DFT results

Calculations on monoclinic Na₃CeF₇ (Cm, no. 8) with HSE06 hybrid DFT yield a calculated band gap of 5.12 eV.

Calculations on beta-PbO (Pbcm) with rev-vdW-DF2 yield a calculated band gap of 2.04 eV. In the lab, it shows a band gap of 2.8 eV (massicot (β), approximate value).

With r2SCAN meta-GGA, we obtain for BeCm2TiO6 (R3) a calculated band gap of 3.42 eV.

Calculations on clinocervantite (SbO₂) with r2SCANh yield a calculated band gap of 3.59 eV. Measurements on SbO2 (Pna21) find a band gap of 3.26 eV (powder, UV-vis absorption at room temperature).

With HSE06 hybrid DFT, we obtain for monoclinic VReO₆ (P2₁, no. 4) a calculated band gap of 2.75 eV.

With GW (G₀W₀@HSE06), we obtain for cubic K₂SiH₆ (Fm3̄m, no. 225) (start: HSE06) a calculated band gap of 5.05 eV.

Calculations on Ba2Fe2O5 (Pmma) with r2SCAN meta-GGA yield a calculated band gap of 1.55 eV.

With DFT (PBE), we obtain for tetragonal KCu₂VS₄ (P4̄2m, no. 111) a calculated band gap of 0.96 eV.

With HSE06 hybrid DFT, we obtain for triclinic CsTiO₂ (P1, no. 1) a calculated band gap of 1.34 eV.

Calculations on Ca2Mn2CoAs3 (Cmcm) with r2SCAN meta-GGA yield a calculated band gap of 0.00 eV.

With r2SCAN meta-GGA, we obtain for orthorhombic Ba₂TaN₃ (Cmc2₁, no. 36) a calculated band gap of 1.87 eV.

With HSE06 hybrid DFT, we obtain for rhombohedral Cs₂LiInF₆ (R3̄m, no. 166) a calculated band gap of 7.71 eV.

With an optimally tuned hybrid with spin-orbit coupling, we obtain for vacancy-ordered double perovskite Cs2PdBr6 (Fm-3m) a calculated band gap of 2.25 eV. In the lab, Cs2PdBr6 (Fm-3m) shows a band gap of 1.6 eV.

Calculations on tetragonal NaTbO₂ (I4₁/amd, no. 141) with r2SCAN meta-GGA (remark: 4f levels left out) yield a calculated band gap of 4.81 eV.

Calculations on monoclinic Na₂W₂O₇ (C2/m, no. 12) with DFT (PBE) yield a calculated band gap of 3.32 eV.

With HSE06 hybrid DFT, we obtain for triclinic LuHfTaO₆ (P1̄, no. 2) a calculated band gap of 5.49 eV.

Calculations on tetragonal Ag₂BeCl₄ (I4̄2m, no. 121) with HSE06 hybrid DFT yield a calculated band gap of 4.26 eV.

With HSE06+D3, we obtain for monoclinic Bi₂AlS₄Cl (C2/m, no. 12) a calculated band gap of 2.42 eV.

With HSE06 hybrid DFT, we obtain for orthorhombic TlAg₂BS₃ (Pmmn, no. 59) a calculated band gap of 2.31 eV.

Calculations on rhombohedral LaCoO₂ (R3̄m, no. 166) with r2SCANh yield a calculated band gap of 2.12 eV.

With HSE06 hybrid DFT, we obtain for orthorhombic CuBS₂ (Pna2₁, no. 33) a calculated band gap of 3.31 eV. Experiment gives CuBS2 (I-42d) a band gap of 3.61 eV (powder, UV-Vis diffuse reflectance).

With HSE06 hybrid DFT, we obtain for orthorhombic Ba₂LaInSe₅ (Cmc2₁, no. 36) a calculated band gap of 1.96 eV.

Calculations on KYTe2 (R-3m) with DD-r2SCANH with spin-orbit coupling yield a calculated band gap of 2.15 eV.

Calculations on triclinic BaGa₂SnSe₆ (P1, no. 1) (start: r²SCAN) with GW (G₀W₀@r2SCAN) yield a calculated band gap of 2.89 eV. Experiment gives BaGa2SnSe6 (trigonal, R3) a band gap of 1.95 eV.

Calculations on tetragonal Li₂TlBr₂Cl (P4̄m2, no. 115) with r2SCAN meta-GGA yield a calculated band gap of 3.91 eV.

With HSE06 hybrid DFT, we obtain for orthorhombic SrWO₄ (Cmcm, no. 63) a calculated band gap of 6.24 eV.

With r2SCAN+rVV10, we obtain for defect chalcopyrite CdGa₂Te₄ a calculated band gap of 1.60 eV.

Calculations on tetragonal PrCo₂Ge₂ (I4/mmm, no. 139) (no spin) with DFT (PBE) (remark: 4f levels left out) yield a calculated band gap of 0.00 eV.

With HSE06 hybrid DFT, we obtain for tetragonal Cs₃CdI₅ (I4/mcm, no. 140) a calculated band gap of 3.82 eV.

With HSE06 hybrid DFT, we obtain for Cs2NaAlF6 (Fm-3m) a calculated band gap of 9.37 eV.

With r2SCAN meta-GGA, we obtain for cubic Sc₄CuSb₄ (P4̄3m, no. 215) a calculated band gap of 0.00 eV.

Calculations on orthorhombic Ag₂CO₃ (Cmcm, no. 63) with HSE06 hybrid DFT yield a calculated band gap of 1.90 eV. Measurements on Ag2CO3 (monoclinic, P21/m) find a band gap of 2.5 eV.